{"compound": "hexagonal gallium sesquisulfide", "system": "(11-20) in-plane biaxial strain of +2%", "method": "HSEsol", "computed min. direct gap [eV]": 2.735, "observed": "unstrained Ga2S3 (Cc): band gap 3.2 eV"}
{"compound": "cubic TiNiCuIn", "space_group": "F-43m, No. 216", "method": "RPA@r2SCAN", "formation energy from the elements [eV/atom]": -0.30}
{"compound": "orthorhombic ZnLa2", "space_group": "Cmcm, No. 63", "system": "with the lattice vectors of MgLa2", "method": "HSEsol", "computed energy band gap [eV]": 0.00}
{"compound": "trigonal silver aluminium telluride", "space_group": "P3m1, No. 156", "method": "LC-ωPBE", "computed energy band gap [eV]": 4.84, "observed": "AgAlTe2 (I-42d): band gap 2.27 eV"}
{"compound": "zinc-blende beryllium selenide", "space_group": "F-43m, No. 216", "system": "(111) in-plane biaxial strain of +1.2%", "method": "r²SCAN", "lowest Γ-point phonon frequency excluding acoustic modes (imaginary reported as negative) [cm^-1]": 475.3}
{"compound": "orthorhombic Hf4Ti4BiAsSb2", "space_group": "Amm2, No. 38", "method": "OFR2", "near-Fermi-level density of states (DOS, window half-width ≈ 0.4 eV) [states/eV per atom]": 0.647}
{"compound": "tetragonal MgFePt2", "space_group": "P4/mmm, No. 123", "system": "(001)-plane biaxial strain: +1%, cell clamped out of plane", "method": "r²SCAN", "net magnetic moment μ [Bohr magnetons per atom]": 0.95}
{"compound": "monoclinic ordered Si0.75Sn0.25", "space_group": "C2/m, No. 12", "method": "GFN1-xTB (tight binding)", "lowest Γ-point phonon frequency excluding acoustic modes (imaginary reported as negative) [cm^-1]": 32.52}
{"compound": "Co2Al3", "space_group": "I4/mmm", "method": "HSE06", "formation energy from the elements [eV/atom]": -0.46}
{"compound": "cubic nickel disilicide", "space_group": "Fm-3m, No. 225", "system": "(001) in-plane biaxial strain of +1%", "method": "PBEsol", "ρ(300 K) [μΩ·cm]": 10.9, "observed": "unstrained NiSi2 (Fm-3m): resistivity 50 μΩ cm (295 K)"}
{"compound": "trigonal ordered Ge0.25Si0.75", "space_group": "P3m1, No. 156", "system": "(0001) in-plane biaxial strain of -1.2%", "method": "PET-OMAD-S (machine-learned potential)", "strain energy E_s [meV/atom]": 3.560, "mean in-plane normal stress in the tension-positive convention [GPa]": -2.355}
{"compound": "orthorhombic SrGa2Al4", "space_group": "Cmmm, No. 65", "method": "HSE06", "formation energy from the elements [eV/atom]": -0.21}
{"compound": "monoclinic K2NaInBr4", "space_group": "P2/m, No. 10", "method": "rev-vdW-DF2", "average electron effective mass [m_0]": 0.57}
{"compound": "orthorhombic Nb4Mo3Pt", "space_group": "Pmmm, No. 47", "system": "(001) in-plane biaxial strain of +4.5%", "method": "r2SCAN+SOC", "near-Fermi-level density of states (DOS, window half-width ≈ 0.2 eV) [states/eV per atom]": 0.671, "strain energy E_s [meV/atom]": 59.41, "mean in-plane normal stress in the tension-positive convention [GPa]": 11.86}
{"compound": "Ca3As2", "space_group": "P-3m1", "method": "BEEF-vdW", "remark": "doubtful: it relaxed to a cell whose proportions differ from the given one's by over 8%", "formation energy from the elements [eV/atom]": -1.15}
{"compound": "tetragonal La2YGa", "space_group": "P4/mmm, No. 123", "method": "PBEsol", "resistivity–mean free path product in the basal plane [10⁻¹⁶ Ω m²]": 12.50, "ρ × λ parallel to the c axis [10⁻¹⁶ Ω m²]": 12.36, "VRH Poisson's ratio": 0.227, "speed of sound (longitudinal, polycrystalline) [km s⁻¹]": 3.616, "aggregate shear-wave velocity V_S [km s⁻¹]": 2.150, "Debye temperature Θ_D from the average sound velocity [K]": 235.6}